DD-r2SCANH predicts that Ca3V2O8 [C2/m] has a theoretical maximum gap around the Fermi energy of 6.486 eV and a theoretical occupied-unoccupied gap of 6.486 eV. As measured, Ca3V2O8 (R3c) has a band gap of 3.55 eV (powder, UV-vis diffuse reflectance).
r2SCAN gives a neutral In-on-Sb antisite (next to 1 Al and 3 In) in In3Al2AsSb4 [C2] (30-atom cell) a theoretical maximum gap around the Fermi energy of 0.433 eV and a theoretical occupied-unoccupied gap of 0.000 eV.
GW (G₀W₀@r2SCAN) predicts that substitutional Ni on the Si site (site 1 of 2) in β-B3Si (on 1 of 8 sublattice sites) (remark: doubtful) has a theoretical maximum gap around the Fermi energy of 0.887 eV and a theoretical occupied-unoccupied gap of 0.887 eV. In the lab, undoped B3Si (Imma) shows a band gap of 2.0 eV (diffuse reflectance).
HSE06 predicts that B2PSb [R3m] has a theoretical maximum gap around the Fermi energy of 0.882 eV and a theoretical occupied-unoccupied gap of 0.882 eV.
r2SCAN+rVV10 predicts that the neutral Sc self-interstitial in CsScS2 [R-3m] (supercell of 28 atoms) (remark: doubtful: the moment doesn't fit the electron count, so bands are partly filled on this k-mesh) has a theoretical maximum gap around the Fermi energy of 2.074 eV and a theoretical occupied-unoccupied gap of 0.000 eV.
HSE06 gives a neutral O vacancy (site 4 of 5) in KNdW2O8 [C2/m] (supercell of 24 atoms) (remark: doubtful) a theoretical maximum gap around the Fermi energy of 3.475 eV.
TASK gives Sb substituting for P (site 3 of 3) in Ga8P7As [Fmm2] (1 in 14) a theoretical maximum gap around the Fermi energy of 2.000 eV and a theoretical occupied-unoccupied gap of 2.000 eV.
optB88-vdW gives an atomically thin sheet of Hf3TiS4Se4 a theoretical maximum gap around the Fermi energy of 0.421 eV and a theoretical occupied-unoccupied gap of 0.421 eV.